Computed values

Q: What does TASK give for K4Pt2Te3Se [Cm] (+0.8% biaxial strain in the (100) plane)?
A: The computed band gap is 1.47 eV.

Q: What does GGA-PBEsol give for ZnTiBr6 [Fm-3m]?
A: The Poisson's ratio (Hill average) is 0.323, the longitudinal speed of sound in a polycrystal is 3.893 km/s, the transverse speed of sound in a polycrystal is 1.992 km/s and the elastic Debye temperature is 208.1 K.

Task: estimate the GGA-PBEsol result for Ti₃Ni₄Ge₄ [No. 71] (pressure: 6 GPa).
Answer: volume 13.1 Å³/atom

Task: estimate the HSE result for MgHg₂S₃ [No. 9] (uniaxially strained by -1.2% along [010]).
Answer: lattice constant a 7.181 Å, lattice constant b 12.22 Å, lattice constant c 7.206 Å, density 5.837 g/cm³, mean distance to the nearest neighbour 2.485 Å and shortest distance from S to its first shell of neighbours 2.444 Å

Task: estimate the r²SCAN result for LaLuO₃ [No. 156] (uniaxially strained by +1.5% along [112̄0]).
Answer: volume 14.7 Å³/atom

Q: What does OFR2 give for Mg₂Ga [No. 190]?
A: The computed band gap is 0.00 eV.

Q: What does PET-OMat-S (machine-learned potential) give for In₂Ge₂O₇ [No. 227] (uniaxially strained by +2.4% along [110])?
A: The volume is 11.1 Å³/atom.
In experiments on unstrained In2Ge2O7 (C2/m), the volume is 12.73 Å³/atom (300 K, diffraction).

Q: What does HSE give for RbBr [R3m] (on the lattice of RbCl)?
A: The computed smallest direct gap is 5.583 eV and the hole mass (harmonic mean over directions) is 1.265 m_e.
Measurements on unstrained RbBr (Fm-3m) find an optical gap of 6.6 eV (lowest absorption peak).

Task: estimate the PET-OMat-S (machine-learned potential) result for Ta₅Mn₄Ni [No. 123].
Answer: volume 14.4 Å³/atom

Q: What does PBEsol+D3 give for Al₂Te₃ [No. 109]?
A: The computed band gap is 1.64 eV.
Experimentally, Al2Te3 (phase not stated) has a band gap of 2.5 eV.

Task: estimate the SevenNet-l3i5 (machine-learned potential) result for Lu₄NO₃ [No. 221].
Answer: shear modulus (Hill average) 77.59 GPa, Young's modulus (Hill average) 207.4 GPa, elastic constant C11 334.3 GPa, elastic constant C12 150.3 GPa, elastic constant C44 69.25 GPa and Poisson's ratio (Hill average) 0.337

Task: estimate the SevenNet-l3i5 (machine-learned potential) result for Ta₅WNb₆ [No. 71] (remark: without LO-TO splitting).
Answer: highest zone-center phonon 198 cm-1